Calculated properties

r²SCAN predicts that Au2SbTe [P-6m2] (on the lattice of Cu2SbTe) has a resistivity times mean free path, ρλ (along c) of 8.783 10⁻¹⁶ Ω m². revTPSS predicts that tetragonal zircon bismuth vanadate (-1.6% biaxial strain in the (001) plane) has a calculated smallest direct gap of 2.376 eV. r²SCAN predicts that Au4Ti [I4/m] (+1.6% biaxial strain in the (110) plane) has a lattice constant c of 4.035 Å, a density of 16.17 g/cm³, a mean distance to the nearest neighbour of 2.820 Å, a shortest distance from Au to its first shell of neighbours of 2.811 Å, a longest distance from Au to its first shell of neighbours of 3.097 Å and a strain normal to the (110) plane of -1.910 %. Measurements on unstrained Au4Ti (D1a, I4/m) find a = 6.46, c = 3.975 Å. HSE predicts that CoMg [Pm-3m] (remark: doubtful; without LO-TO splitting) has a top optical phonon of 243 cm⁻¹. MACE-MPA-0 (machine-learned potential) predicts that TaRhCu2 [I-4m2] has a lowest optical phonon at the zone centre (negative if imaginary) of 120.5 cm⁻¹. MACE-MPA-0 (machine-learned potential) gives Al2MgSe4 [Cccm] an energy of formation of -0.86 eV per atom. r²SCAN predicts that Al2BP3 [P3m1] (-1% biaxial strain in the (0001) plane) has a strain normal to the (0001) plane of 0.424 %. LDA+U predicts that HgZnMgCl6 [Cm] has a volume of 21.7 Å³ per atom. GGA-PBEsol predicts that Sc4N2O3 [C2/m] has a mean electronic relative permittivity of 6.017 and a long-wavelength refractive index (mean over directions) of 2.453. HSE predicts that InLiHf2 [P4/mmm] has a volume of 19.8 Å³ per atom. GGA-PBEsol gives 33R-SiC [R3m] (+1% biaxial strain in the (11-20) plane) (remark: without LO-TO splitting) a top optical phonon of 922 cm⁻¹. Experiment gives unstrained SiC (3-layer polytype, F-43m) a highest zone-centre phonon of 795 cm⁻¹ (Raman). GGA-PBEsol gives Sn4PbGeSi2 [I-4] a longitudinal speed of sound in a polycrystal of 3.940 km/s, a transverse speed of sound in a polycrystal of 2.231 km/s and an elastic Debye temperature of 238.3 K. DFT-LDA predicts that CaGeTe2 [P4/mmm] has an elastic Debye temperature of 257.4 K. r²SCAN gives GeSi3 [Pmma] (+2% uniaxial strain along [100], other dimensions held) an energy relative to the unstrained cell of 4.591 meV/atom and a uniaxial stress, positive in tension of 3.586 GPa. GGA-PBEsol predicts that AlAuSe2 [P4_2/m] (on the lattice of AgAlSe2) has a calculated band gap of 2.44 eV. HSE gives LiCsTeCl6 [P312] (at 4 GPa) a calculated band gap of 3.17 eV.